Zn2HfGeO6 [R3]; SevenNet-l3i5+D3(BJ) (machine-learned potential); polycrystalline shear modulus in the Voigt-Reuss-Hill approximation: 84.73 GPa; Young's modulus (Voigt–Reuss–Hill average): 222.5 GPa; elastic constant C11: 340.9 GPa; elastic constant C12: 161.1 GPa; elastic constant C13: 133.7 GPa; elastic constant C33: 266.1 GPa
C15 MgZn2 [Fd-3m]; PBEsol; mean atomic volume: 16.0 Å³/atom [measured: MgZn2 (P63/mmc): volume = 16.23 Å³/atom (diffraction)]